cubic Mg2Ge
functional: HSE06@PBE
theoretical E_gap: 0.53 eV
measured: band gap = 0.57 eV (0 K, indirect)

Hf4WMn5 intermetallic (P4/mmm, #123)
functional: DFT (r2SCAN)
remark: doubtful: the cells may be in different spin or electronic states, so their differences needn't come from the stated change
single-crystal elastic constant C44: 66.46 GPa

CS2 (Cmce, #64), external pressure of 3 GPa
functional: HSE06+D3(BJ)
theoretical minimum direct energy gap: 3.184 eV
harmonic mean of the directional hole effective masses: 0.737 mₑ

ordered Mg0.25Hg0.75S0.25Te0.75 (Pmm2, #25)
functional: HSEsol
theoretical E_gap: 0.37 eV

CoGaInScO6 (R3, #146)
functional: DFT (PBEsol)
remark: doubtful
harmonic mean of the directional hole effective masses: 4.670 mₑ

ZnCu2GeS2Te2 (C2, #5), biaxially strained by +2.4% in the (001) plane
functional: DFT (r2SCAN)
energy difference ΔE with respect to the unstrained lattice: 8.282 meV per atom
mean in-plane stress σ∥ (positive = tensile): 2.392 GPa

lutetium indium chromium oxide (LuInCr2O8) (P-3m1, #164)
functional: optB88-vdW
CBM effective mass: 1.26 mₑ

Y4Ir7Pb6 intermetallic (Im-3m, #229)
functional: hybrid DFT (HSE06)
heat of formation: -0.50 eV/atom

cobalt molybdenum arsenide (CoMoAs2) (P63/mmc, #194)
functional: MACE-MPA-0 (machine-learned potential)
shear modulus (VRH average): 88.63 GPa
modulus of elasticity (Hill average): 228.4 GPa
single-crystal elastic constant C11: 248.0 GPa
single-crystal elastic constant C12: 116.3 GPa
single-crystal elastic constant C13: 144.9 GPa
single-crystal elastic constant C33: 347.6 GPa

rocksalt ZnO, uniaxial strain ∥ [111]: -1%
functional: DFT (PBEsol)
mean atomic volume: 9.7 Å^3/atom
measured: unstrained ZnO (P63mc): volume = 11.90 Å³/atom (298 K, diffraction)

alpha-O (C2/m, #12), external pressure of 1.5 GPa
functional: HSE06+D3
length of lattice vector a: 5.684 Å
b: 3.203 Å
c-axis lattice parameter: 4.083 Å
ρ_calc: 1.701 g/cm^3
average nearest-neighbor distance: 1.208 Å
shortest O nearest-neighbour distance: 1.208 Å
measured: O2 (α, C2/m) at ambient pressure: density = 1538 kg/m³

potassium iron selenide (K2FeSe2) (Ibam, #72)
functional: PET-OMat-S (machine-learned potential)
bulk modulus B: 20 GPa

C6H4BCl3N2Se (C2/m, #12), external pressure of 1.5 GPa
functional: r2SCAN+D3(BJ)
remark: without LO-TO splitting
maximum zone-center phonon frequency (no LO-TO splitting): 3258 cm^-1

copper rhodium bromide (Cu2RhBr6) (R-3, #148)
functional: HSE06+D3(BJ)
theoretical E_gap: 0.00 eV

WMg4Te3O16 (C2, #5), biaxially strained by -1% in the (001) plane
functional: DFT (r2SCAN)
remark: doubtful
harmonic mean of the directional hole effective masses: 6.915 mₑ

CoPd2 intermetallic (Immm, #71), biaxially strained by +2.25% in the (001) plane
functional: SevenNet-0 (machine-learned potential)
mean atomic volume: 14.5 Å^3/atom

ordered VReS0.5Te3.5 (P3m1, #156)
functional: DFT (r2SCAN)
magnetization M: 0.32 Bohr magnetons per atom

V8CrMn (C2/m)
functional: MACE-MPA-0 (machine-learned potential)
heat of formation: -0.07 eV/atom

sodium copper lanthanum phosphide (NaCu2LaP2) (P-3m1, #164)
functional: revTPSS
average DOS within approximately ±0.2 eV of the Fermi level: 0.142 states/eV per atom

HfCrRuAl intermetallic (F-43m, #216), biaxially strained by +2.4% in the (111) plane
functional: rSCAN
largest local spin magnetic moment μ_spin: 3.309 μB

zinc gallium aluminum sulfide (ZnGaAlS4) (I-4, #82), external pressure of 0.5 GPa
functional: DFT (PBEsol)
CBM effective mass: 0.26 mₑ

MoNa2OCl5 (I4mm, #107)
functional: hybrid DFT (HSE06)
magnetization M: 0.11 Bohr magnetons per atom

Eu2H3Cl (P-3m1, #164), (0001) plane strained biaxially by +2.4%, remaining dimensions unchanged
functional: PBEsol+SOC
magnetization M: 2.32 Bohr magnetons per atom

B1 CsF
functional: DFT (LDA)
theoretical E_gap: 5.39 eV
measured: band gap = 9.9 eV

wolframite-type MoMgO4
functional: SevenNet-l3i5 (machine-learned potential)
mean atomic volume: 11.4 Å^3/atom
measured: MoMgO4 (C2/m): volume = 13.23 Å³/atom (293 K, diffraction)

ordered AgAl0.5Ga0.5S2 (I-42m, #121)
functional: LAK
remark: doubtful: it includes the strain energy of another functional's geometry
heat of formation: -0.83 eV/atom

cesium rubidium silver antimonide (CsRbAgSb) (P21/m, #11)
functional: MACE-MPA-0 (machine-learned potential)
shear modulus (VRH average): 6.65 GPa
modulus of elasticity (Hill average): 17.36 GPa
Poisson's ratio (Voigt–Reuss–Hill average): 0.304
polycrystalline longitudinal sound velocity: 2.280 km s⁻¹
isotropic aggregate VS: 1.209 km s⁻¹
Debye temperature from elastic wave velocities: 116.8 K

Nb2WCo4Ni (Pmmm)
functional: PET-OMat-S (machine-learned potential)
lowest zone-centre optic mode frequency (negative when imaginary): 90.91 cm^-1

ordered Hg0.2Zn0.8S0.4Te0.6 (R3m, #160)
functional: PET-OMAD-S (machine-learned potential)
bulk modulus B: 52 GPa

DyCoAl2 (Cmcm)
functional: DFT (PBEsol)
mean atomic volume: 16.9 Å^3/atom

ordered Hf1.5Ti0.5N (Amm2, #38), biaxially strained by +0.5% in the (001) plane
functional: DFT (r2SCAN)
theoretical E_gap: 0.00 eV

sodium silver hafnium sulfide (NaAg3HfS4) (Ima2, #46)
functional: TPSSh
theoretical E_gap: 2.22 eV